A (101) slab of scheelite calcium wolframate (4.7 Å thick) was studied in HISS, where its computed band gap equals 7.41 eV.
monoclinic ordered BaCu$_{2}$Te$_{1.25}$Se$_{0.75}$ (Pm, No. 6) was studied in PBEsol, where its computed band gap equals 0.48 eV.
Within r2SCAN+D3(BJ)-ATM, a (010) slab of monoclinic HgK$_{2}$Te$_{2}$ (C2/m, No. 12) (14.1 Å thick) is found to have a computed band gap of 2.14 eV.
Within HSE12, a (001) slab of cubic InCo$_{4}$O$_{8}$ (F-43m, No. 216) (4.1 Å thick) (remark: doubtful: differences from other cells or methods may come from unequal k-meshes, smearings or other settings) is found to have a computed band gap of 2.36 eV.
Within rev-vdW-DF2, a (110) slab of tetragonal ZnCu$_{2}$La$_{3}$ (P4/mmm, No. 123) (7.7 Å thick) is found to have a computed band gap of 0.00 eV.
Within HSE06, monoclinic GaBaLiP$_{2}$ (C2/m, No. 12) is found to have a computed band gap of 1.17 eV.
A (110) slab of cubic CuMgP (F-43m, No. 216) (10.2 Å thick) was studied in optB88-vdW, where its computed band gap equals 0.42 eV.
Within r2SCAN+SOC, a (100) slab of tetragonal RuSrPF (P4/nmm, No. 129) (14.0 Å thick) is found to have a computed band gap of 0.00 eV.
Within AM05, a (100) slab of tetragonal Ga$_{4}$NPAs$_{2}$ (I-42m, No. 121) (10.6 Å thick) is found to have a computed band gap of 0.36 eV.
A (110) slab of tetragonal Ga$_{3}$PtRu$_{2}$ (P4/mmm, No. 123) (8.6 Å thick) was studied in r2SCAN, where its computed band gap equals 0.00 eV.
Within HSE06, the (110) surface of WAlO4 (C2/m) (4.8 Å film) is found to have a computed band gap of 2.17 eV.
BaSrLa2Co4O10 (I4/mmm) was studied in HSE06, where its computed band gap equals 0.00 eV.
Within r2SCAN, a (010) slab of orthorhombic Sc$_{2}$S$_{2}$Te (Immm, No. 71) (12.6 Å thick) is found to have a computed band gap of 1.39 eV.
The (11-20) surface of HgZn2S3 (P3m1) (7.8 Å film) was studied in PBEsol, where its computed band gap equals 1.63 eV.
Within v2-sregTM, VPtS4 (C2/m) is found to have a computed band gap of 0.00 eV.
A (010) slab of monoclinic GaInNAs (Cm, No. 8) (3.7 Å thick) was studied in HSE06, where its computed band gap equals 2.30 eV.
UB2 (P6/mmm) was studied in PBEsol+SOC, where its computed band gap equals 0.00 eV. As measured, it has a band gap of 0 eV (a metal, no gap).
Within BEEF-vdW, a (100) slab of orthorhombic Ag$_{2}$CaGeS$_{4}$ (I222, No. 23) (6.8 Å thick) is found to have a computed band gap of 1.50 eV.
Within MS1, the (001) surface of SrCrO4 (I41/a) (6.1 Å film) is found to have a computed band gap of 3.07 eV. As measured, bulk SrCrO4 (P21/c) has a band gap of 2.44 eV.
A (10-10) slab of hexagonal uranous-uranic oxide (5.9 Å thick) was studied in HSE06, where its computed band gap equals 0.20 eV. Experimentally, U3O8 (Amm2) has a band gap of 1.89 eV (film, UV-vis spectroscopy).
Within PBEsol+SOC, a (0001) slab of rhombohedral dicobalt triselenide (R-3c, No. 167) (5.2 Å thick) is found to have a computed band gap of 0.00 eV.
cubic CrW (Pm-3m, No. 221) was studied in r2SCAN, where its computed band gap equals 0.00 eV.
A two-dimensional structure of monoclinic Pt$_{3}$Se$_{4}$Te$_{2}$ (Cm, No. 8) (thickness 1 layer) was studied in vdW-DF3-opt2, where its computed band gap equals 0.94 eV.
cubic PtCaP (P2$_{1}$3, No. 198) was studied in HSE06, where its computed band gap equals 0.00 eV.
Within HISS, a (100) slab of monoclinic AlVO$_{3}$ (P2$_{1}$/m, No. 11) (19.6 Å thick) (remark: not the ground state) is found to have a computed band gap of 3.77 eV.
Within HSE06, the (001) surface of RbHgBr3 (C2/m) (20.4 Å film) is found to have a computed band gap of 3.53 eV.
A (10-11) slab of rhombohedral Sn$_{4}$SbP$_{2}$ (R-3m, No. 166) (3.5 Å thick) was studied in HSE06, where its computed band gap equals 0.00 eV.
Within HSE06, a (100) slab of tetragonal PdCoCaGe$_{2}$ (I-4m2, No. 119) (6.1 Å thick) is found to have a computed band gap of 0.00 eV.
A (101) slab of tetragonal Cu$_{2}$Ag$_{3}$ (P4/nmm, No. 129) (11.2 Å thick) was studied in HSE12, where its computed band gap equals 0.00 eV.
Within HSE03, a (100) slab of tetragonal Sc$_{2}$Ge (P4/nmm, No. 129) (10.1 Å thick) is found to have a computed band gap of 0.00 eV.
A (010) slab of monoclinic CrSrBaO$_{4}$ (P2$_{1}$/m, No. 11) (14.4 Å thick) was studied in HSE06, where its computed band gap equals 2.94 eV.
rhombohedral Sn$_{2}$Sr$_{3}$GeF$_{18}$ (R32, No. 155) was studied in RS-DDH, where its computed band gap equals 11.13 eV.